Calculated properties

## Rh2MoO6 (P42/mnm)
r²SCAN results
reflectivity (450 nm): 32 %
reflectivity (550 nm): 42 %
reflectivity (633 nm): 49 %
reflectivity (650 nm): 49 %

## monoclinic Am<sub>5</sub>Tc<sub>2</sub>O<sub>12</sub> (No. 12)
r²SCAN results
magnetic moment per atom: 1.53 μ_B/atom

## orthorhombic BaPd<sub>5</sub>Si<sub>2</sub> (No. 71)
r²SCAN results
intraband plasma frequency: 4.03 eV
rms band velocity at the Fermi level: 5.17 ×10⁵ m/s
ρ·λ: 16.6 ×10⁻¹⁶ Ω m²
smallest principal plasma frequency: 3.34 eV
maximum plasma energy ħω_p: 5.02 eV
resistivity–mean free path product along the best axis: 12.0 ×10⁻¹⁶ Ω m²

## defect chalcopyrite cadmium gallium telluride
r2SCAN+rVV10 shifted to the HSE06 gap results
n(E ⊥ c) at 589 nm: 3.47
n<sub>c</sub>(589 nm): 3.48
measured: refractive index = 3 (spectroscopic ellipsometry)

## rhombohedral Ra<sub>2</sub>La<sub>2</sub>NiW<sub>2</sub>O<sub>12</sub> (No. 166)
r2SCAN+U results
absolute value of the spin moment μ<sub>S</sub> at the Ni site (SOC included): 1.70 μB
total spin mag. moment incl. SO coupling: 2.00 μB per formula unit

## monoclinic Fr<sub>2</sub>Zn<sub>2</sub>Se<sub>3</sub> (No. 12)
HSE results
calculated smallest direct band-gap energy E<sub>g</sub>,dir: 2.07 eV
calculated SOC-corrected band gap: 2.00 eV
calculated direct gap E<sub>g</sub>,dir with spin-orbit coupling included: 2.00 eV

## cubic Tl<sub>4</sub>LaNp<sub>3</sub>O<sub>12</sub> (No. 229)
HSE results
calculated band gap: 2.75 eV

## triclinic C<sub>32</sub>H<sub>24</sub>N<sub>2</sub>O<sub>2</sub> (No. 2)
r2SCAN+rVV10 results
unsigned quadrupole coupling constant (QCC) of N: 4.88 MHz
max. NQR freq. (N): 3.97 MHz

## KHoP4O12 (C2/c)
r²SCAN results
energy separation between the two highest valence bands: 0.01 eV

## triclinic Ag<sub>2</sub>Au<sub>7</sub>Zn<sub>2</sub> (No. 2)
r²SCAN results
average volume per atom: 17.3 A^3/atom

## monoclinic C<sub>12</sub>H<sub>16</sub>CuN<sub>4</sub>O<sub>4</sub> (No. 14)
r2SCAN+rVV10 results
number of electrons in occupied 2p states per N atom: 3.2
DOS-weighted average of E − E<sub>VBM</sub> over occupied N 2p states: -5.95 eV
number of electrons in occupied 1s states per H atom: 0.6
DOS-weighted average of E − E<sub>VBM</sub> over occupied H 1s states: -6.46 eV
number of electrons in occupied 3d states per Cu atom: 9.2
DOS-weighted average of E − E<sub>VBM</sub> over occupied Cu 3d states: -2.34 eV

## monoclinic tantalum pentafluoride (No. 15)
r2SCAN+rVV10 shifted to the HSE06 gap results
n<sub>c</sub>(589 nm): 1.52
index of refraction for b-polarized light (589 nm): 1.61
refractive index n at 589 nm for polarisation normal to (100): 1.64

## NaLi2Fe(CO3)(PO4) (P21)
HSE results
max abs(m) in Fe atomic spheres: 3.47 μB

## hexagonal Hf<sub>4</sub>InC<sub>3</sub> (No. 194)
r²SCAN results
mean ε2 over 800–2500 nm (interband only, no Drude term): 23

## monoclinic Yb<sub>4</sub>AmO(BO<sub>3</sub>)<sub>3</sub> (No. 8)
r²SCAN results
absolute value of the spin moment μ<sub>S</sub> at the Yb site (SOC included): 0.12 μB
absolute value of the spin moment μ<sub>S</sub> at the Am site (SOC included): 5.75 μB
total spin mag. moment incl. SO coupling: 0.32 μB per formula unit

## monoclinic Mn<sub>3</sub>Ti<sub>5</sub>O<sub>16</sub> (No. 8)
r2SCAN+U results
number of electrons in occupied 3d states per Mn atom: 4.8
DOS-weighted average of E − E<sub>VBM</sub> over occupied Mn 3d states: -3.71 eV
number of electrons in occupied 3d states per Ti atom: 1.9
DOS-weighted average of E − E<sub>VBM</sub> over occupied Ti 3d states: -3.22 eV
number of electrons in occupied 2p states per O atom: 4.9
DOS-weighted average of E − E<sub>VBM</sub> over occupied O 2p states: -2.48 eV

## tetragonal Ba<sub>2</sub>Pd<sub>4</sub>GaSb<sub>3</sub> (No. 115), 121Sb Mössbauer resonance
r²SCAN results
average Mössbauer isomer shift (IS) referenced to InSb: 0.85 mm/s

## hexagonal Ca<sub>7</sub>H<sub>12</sub>Cl<sub>2</sub> (No. 174)
GW (G₀W₀@r2SCAN) results
calculated band gap: 6.07 eV

## tetragonal CsBaNpO<sub>4</sub> (No. 107)
r2SCAN+U results
absolute value of the spin moment μ<sub>S</sub> at the Np site (SOC included): 1.65 μB
total spin mag. moment incl. SO coupling: 1.92 μB per formula unit

## tetragonal LaMnNiC<sub>2</sub> (No. 119)
r²SCAN results
volume-normalized absorption cross section of a small nanosphere in water (400–700 nm): 19 μm²/μm³
volume-normalized absorption cross section of a small nanosphere in water (700–1350 nm): 6.0 μm²/μm³

## tetragonal FeHfSbO<sub>6</sub> (No. 102)
r2SCAN+U results
average volume per atom: 11.6 A^3/atom

## orthorhombic Mg<sub>2</sub>PdCuGe<sub>2</sub> (No. 72)
r²SCAN results
Im ε<sub>inter</sub> at ħω = 0.5 eV: 65
Im ε<sub>inter</sub> at ħω = 0.75 eV: 40
Im ε<sub>inter</sub> at ħω = 1 eV: 27
Im ε<sub>inter</sub> at ħω = 1.25 eV: 20
Im ε<sub>inter</sub> at ħω = 1.5 eV: 16
Im ε<sub>inter</sub> at ħω = 2 eV: 6.9

## FrCuF3 (P4/mbm)
r²SCAN results
in-plane electron effective mass m*<sub>ab</sub>: 8.4 m0
electron effective mass along c: 1.7 m0

## rhombohedral La<sub>3</sub>Pt<sub>8</sub>Au (No. 160)
r²SCAN results
ρλ product along the least favorable axis: 20.1 ×10⁻¹⁶ Ω m²